First-principles data

* Zr₂F (#136), no spin: DFT (r2SCAN) calculated VBM–CBM gap 0.00 eV
* (110) chalcopyrite AlAgTe₂ surface: RPBE energy of carbon adsorption with the revised Perdew–Burke–Ernzerhof (RPBE) functional 4.10 eV
* CuSrSeF (#129): an optimally tuned hybrid with spin-orbit coupling calculated VBM–CBM gap 2.85 eV [experiment: CuSrSeF (P4/nmm): optical gap = 2.8 eV (at an unstated temperature, by optical transmission, on a film)]
* (101̄) Nb₂Mg₂O₇ surface (#14): DFT (r2SCAN) NH₃ adsorption energy at a metal or metalloid cation site -1.32 eV
* (0001) Pt₂Nd₃ surface (#148): r2SCAN+rVV10 E_vac − EF 3.16 eV
* InSbSe₃ (#36), scheme: MBD-FI, parts: layers: the tool for HSE06 with many-body dispersion HSE06 exfoliation energy without dispersion correction -2.3 meV Å⁻²
* beta-Ni2As2O7 (C2/m): r2SCAN+U mass per unit volume 4.93 g/cm^3, decomposition energy ΔEd (compound minus competing phases) 34 meV per atom
* CsSbI4 (C2/c): r2SCAN+rVV10 calculated VBM–CBM gap 2.37 eV
* InCo₅Sc₁₂ (#71): DFT (r2SCAN) (remark: the magnetic order is undecided) site magnetic moment (max.) 1.33 Bohr magnetons, saturation magnetic polarisation Js 0.00 T, abs((N_↑ − N_↓)/(N_↑ + N_↓)) at EF 0.00 %, magnetic energy difference ΔE = E_other − EFM (lowest-energy other order) 0.0 meV per magnetic atom
* (211) GaHf₂ surface (#140): DFT (r2SCAN) surface energy per unit area 1.95 J/m2
* Ruddlesden–Popper Zr₂Sr₃O₇ (#36): the study of doping limits (r2SCAN, against HSE06's band edges) depth of the n-type pinning level below the bottom of the conduction band -0.15 eV, VBM-referenced Fermi energy at the hole-doping limit 1.15 eV
* PdZr₂Ge (#11): r2SCAN+rVV10 E_f -0.76 eV/atom
* Pt₅Ge (#12): DFT (LDA) E_f -0.20 eV/atom
* Ti₂₆Zr₂₇SrC₅₄ (#2): DFT (r2SCAN) calculated VBM–CBM gap 0.00 eV
* K7Ca8Bi8MgCl48 (P1): HSEsol calculated VBM–CBM gap 1.81 eV
* La6Fe9Al5 (I4/mcm), (001) surface: RPBE DFT-RPBE adsorption energy Ead of molecularly adsorbed N₂ -2.72 eV
* HfSi2O6 (C2/c), interstitial Cu: DFT (r2SCAN) binding energy for single-Cu insertion -3.79 eV, relaxation volume of one Cu interstitial 5.0 Å³, net spin moment change of the simulation cell after inserting one copper atom 1 Bohr magnetons
* (010) M-NbDyO₄ surface: DFT (r2SCAN) H₂O adsorption energy at a metal or metalloid cation site -1.02 eV, NH₃ adsorption energy at a metal or metalloid cation site -1.03 eV, ΔΔE_ads(H₂O − NH₃) at a metal/metalloid ion site 0.02 eV
* Zr₆O₂N (#58), interstitial Zn atom (Znᵢ): DFT (r2SCAN) binding energy for single-Zn insertion -2.42 eV, voltage for inserting one zinc atom -1.21 V, relaxation volume of one Zn interstitial 18.0 Å³, net spin moment change of the simulation cell after inserting one zinc atom 0.00 Bohr magnetons
* Ir₂CaO₆ (#162): DFT (r2SCAN) (remark: the magnetic order is undecided) site magnetic moment (max.) 0.73 Bohr magnetons, saturation magnetic polarisation Js 0.00 T
* Pt3P2S8 (P-3m1): hybrid DFT (HSE06) E_f -0.44 eV/atom
* InSbSe (#62): vdW-DF3-opt2 E_f -0.29 eV/atom
* AlS (#160): hybrid DFT (HSE06) calculated VBM–CBM gap 2.15 eV
* TiNiGe (Pnma), (210) surface, no spin: DFT (r2SCAN) E_vac − EF 4.58 eV